Calculated properties

Calculations on Mn substituting for Nb (site 2 of 2) in NbS3-I in P-1 (1 in 8) with HSE06 (remark: doubtful) yield a computed widest gap near the Fermi level of 0.546 eV and a computed gap between filled and empty levels of 0.546 eV. Measurements on undoped NbS3 (P-1) find a band gap of 1.0 eV (photoconduction edge).
Calculations on a neutral Rb antisite on the K site in RbKSn$_2$Bi$_2$ intermetallic in P3m1 (24 atoms per supercell) with r2SCAN yield a mean outward shift of the defect site's first shell of neighbours of 0.037 Å and a largest shift of a host atom of 0.088 Å.
With HISS, we obtain for the (010) surface of BaAgCrTe3 in P21/m (8.5 Å film) a largest spin moment on one atom of 3.552 μB.
With LDA, we obtain for a neutral S vacancy (next to 2 Cd and 2 Ga) in AgCd2GaS2Se2 in Pm (32-atom cell, from the pure elements) (remark: doubtful: it includes the strain energy of another functional's geometry) a formation energy of 3.44 eV.